First-principles data

Formula, Symmetry, Functional, Result, observed
rocksalt silver chloride, -, r²SCAN, ion-clamped dielectric constant 4.52; minimum optical vibrational frequency 115 cm⁻¹; wavenumber of the highest vibrational mode at the Brillouin zone center with TO–LO splitting 179 cm⁻¹; Ag vibrational wavenumber (in phase with its own images) 70 cm⁻¹, "electronic permittivity 4 (NaCl type, infrared reflectivity oscillator fit)"
barium tungsten oxide (Ba3W2O9), "R-3m, No. 166", r²SCAN, ion-clamped dielectric constant 4.49; min ω_opt(Γ) -73 cm⁻¹; wavenumber of the highest vibrational mode at the Brillouin zone center with TO–LO splitting 882 cm⁻¹, -
tin osmium sulfide (SnOsS), "Pmn2_1, No. 31", r²SCAN, ion-clamped dielectric constant 17.93; min ω_opt(Γ) 88 cm⁻¹; wavenumber of the highest vibrational mode at the Brillouin zone center with TO–LO splitting 425 cm⁻¹, -
α-Na3PO4, P-421c, r²SCAN, ion-clamped dielectric constant 2.28; minimum optical vibrational frequency 38 cm⁻¹; wavenumber of the highest vibrational mode at the Brillouin zone center with TO–LO splitting 1112 cm⁻¹; 1/ε∞ − 1/ε_0 0.293, -
Ba2CaPbF8, P4/mmm, r²SCAN, ion-clamped dielectric constant 2.49; minimum optical vibrational frequency 65 cm⁻¹; highest phonon frequency 369 cm⁻¹, -
Lu2TaReN6, Pc, r²SCAN, ion-clamped dielectric constant 13.64, -
ordered Cs0.5Li0.5Cl, "P4/nmm, No. 129", r²SCAN, ion-clamped dielectric constant 2.54; min ω_opt(Γ) 33 cm⁻¹; wavenumber of the highest vibrational mode at the Brillouin zone center with TO–LO splitting 409 cm⁻¹; mean polar phonon frequency 98 cm⁻¹, -
gold(III) phosphate (AuPO4), "C2/c, No. 15", r²SCAN, ion-clamped dielectric constant 3.87; min ω_opt(Γ) 98 cm⁻¹; wavenumber of the highest vibrational mode at the Brillouin zone center with TO–LO splitting 1115 cm⁻¹, -
Ba3B6O11F2, "P2_1, No. 4", r²SCAN, ion-clamped dielectric constant 2.75; min ω_opt(Γ) 39 cm⁻¹; wavenumber of the highest vibrational mode at the Brillouin zone center with TO–LO splitting 1411 cm⁻¹, -
α-tellurium dioxide, "P4_12_12, No. 92", r²SCAN, ion-clamped dielectric constant 5.18, "electronic permittivity 5.38 (alpha, tetragonal paratellurite, single crystal, along c, 300 K, FT-IR reflectance)"
lutetium yttrium scandium chloride (LuY2ScCl6), "Cm, No. 8", r²SCAN, ion-clamped dielectric constant 6.54, -
Ti2O3(CNO)2, "P-1, No. 2", r²SCAN, ion-clamped dielectric constant 4.77, -